## Pt21As8 (Fm-3m)
r2SCAN+rVV10 results
volume: 16.0 Å³ per atom

## β-Mg3As2, NSP calculation
r2SCAN+rVV10 results
volume: 21.0 Å³ per atom
observed: Mg3As2 (Pn-3m): volume 22.70 Å³/atom (diffraction)

## ZrNbRu2 (Fm-3m)
r2SCAN results
volume: 16.5 Å³ per atom

## BiInSn2O8 (Immm)
r2SCAN results
volume: 12.7 Å³ per atom

## LaY2ScNi4 (Pmm2)
r2SCAN results
volume: 19.8 Å³ per atom

## chalcopyrite GaAlN2
r2SCAN results
volume: 10.9 Å³ per atom

## CaY2Cu2 (P4/mbm)
r2SCAN results
volume: 24.3 Å³ per atom

## B-V2O5 (C2/c)
r2SCANh results
volume: 10.1 Å³ per atom
observed: V2O5 (Pmmn): volume 12.91 Å³/atom (diffraction)

## SrLaInS4 (Pnma)
r2SCAN+rVV10 results
volume: 24.1 Å³ per atom

## T2-MgAl2C2
r2SCAN+rVV10 results
volume: 11.3 Å³ per atom
observed: volume 11.49 Å³/atom (298 K, diffraction)

## Sn3O4 (Pca2_1)
r2SCAN+rVV10 results
volume: 16.2 Å³ per atom

## HgFe2O4 (Fd-3m)
r2SCAN+rVV10 results
volume: 12.0 Å³ per atom

## AgCu2TaSe4 (Pma2)
r2SCAN results
volume: 24.9 Å³ per atom

## Bi2O2Te (I4/mmm)
r2SCAN+rVV10 results
volume: 20.0 Å³ per atom

## Ruddlesden-Popper Sr3Fe2O7
r2SCAN+U results
volume: 12.4 Å³ per atom
observed: Sr3Fe2O7 (P4/mmm): volume 12.60 Å³/atom (diffraction)

## Ni15Au6Si (P3)
r2SCAN results
volume: 12.6 Å³ per atom

## Ba6ZrTi4TaN12 (P21/m)
r2SCAN results
volume: 16.5 Å³ per atom

## Nb2CSe2 (P-3m1)
r2SCAN results
volume: 18.0 Å³ per atom

## SrRh2Bi2 (P4/nmm)
r2SCAN+rVV10 results
volume: 23.8 Å³ per atom

## Zr2ON2 (C2/c)
PBEsol results
volume: 12.6 Å³ per atom

## Hf3As3Te (I-43m)
r2SCAN results
volume: 22.7 Å³ per atom

## AgZnF4 (Pc)
r2SCAN results
volume: 12.5 Å³ per atom

## La2Ti2O7 (P21)
r2SCAN+U results
volume: 12.8 Å³ per atom
observed: volume 12.65 Å³/atom (diffraction)

## ScAlO3 (C2/m)
r2SCAN results
volume: 11.2 Å³ per atom
observed: ScAlO3 (Pnma): volume 9.30 Å³/atom (283 K, diffraction)

## NaBaSnTaO6 (P4_2/mmc)
HSE06 results
volume: 13.1 Å³ per atom

## In3AlSb2As2 (Pm)
r2SCAN+rVV10 results
volume: 29.6 Å³ per atom

## KSn2Sb2 (C2/m)
r2SCAN+rVV10 results
volume: 33.3 Å³ per atom

## Tl2CaTe2 (R-3m)
r2SCAN+rVV10 results
volume: 34.2 Å³ per atom

## Ca10V6O25 (P1)
r2SCAN results
volume: 13.8 Å³ per atom

## CaCN2 (R-3m)
r2SCAN results
volume: 14.5 Å³ per atom
observed: volume 14.54 Å³/atom (diffraction)

## CrO(PO4) (P4/n)
r2SCAN results
volume: 11.9 Å³ per atom

## La9C56 (C2/m)
r2SCAN+rVV10 results
volume: 11.1 Å³ per atom